DFT results

At the PET-MAD-S 1.6 (machine-learned potential) level, In3B2Sb5 (C2/m) shows an atomic volume of 24.5 Å3/atom.
At the r2SCAN level, Ti2FePtCo2Al2 (P-4m2) (remark: doubtful) shows an atomic volume of 13.0 Å3/atom.
According to PBEsol, Rb2GeClBr3 (Immm) has an atomic volume of 34.0 Å3/atom.
According to BEEF-vdW, In4BAs3Sb2 (R3m) has an atomic volume of 29.3 Å3/atom.
At the PET-OMAD-S (machine-learned potential) level, AgCu2Al (Pm) shows an atomic volume of 13.6 Å3/atom.
At the r2SCAN level, Ta2Nb2C5 (Cm) (-1.2% biaxial strain in the (001) plane) shows an atomic volume of 11.9 Å3/atom.
At the rVV10 level, C8H10Sb2 (P21/c) shows an atomic volume of 10.2 Å3/atom.
According to r2SCAN, CuCr5Se8 (F-43m) (+2.4% biaxial strain parallel to (001)) has an atomic volume of 20.8 Å3/atom.
At the PET-OMat-S (machine-learned potential) level, CsErCdSe3 (Cmcm) shows an atomic volume of 32.6 Å3/atom.
According to optPBE-vdW, Sr3Ag2Zn2As4 (P-3m1) has an atomic volume of 24.9 Å3/atom.
According to PBEsol, MgTe (I4/m) has an atomic volume of 30.9 Å3/atom. Measurements on MgTe (P63mc) find a volume of 32.42 Å³/atom (diffraction).
According to r2SCAN, ordered TaGa0.75Al0.25 (Pmm2) (uniaxially strained by +1.5% along [001]) has an atomic volume of 16.3 Å3/atom.